formula, symmetry, case, theory, result, observed
wurtzite gallium monophosphide, P63mc, (0001) in-plane biaxial strain of +3%, PET-OMat-S (machine-learned potential), volume 22 Å³ per atom, unstrained GaP (F-43m): volume = 20.24 Å³/atom (diffraction)
MoTe2, -, sheet, PBE, electron affinity 3.8 eV, -
TiCu, Pm-3m, lattice fixed to that of ScCu, PBE, bulk modulus 56 GPa, -
CsGaS2-mC16, -, -, PBE, shortest distance from S to its first shell of neighbours 2.325 Å; longest distance from S to its first shell of neighbours 2.326 Å, -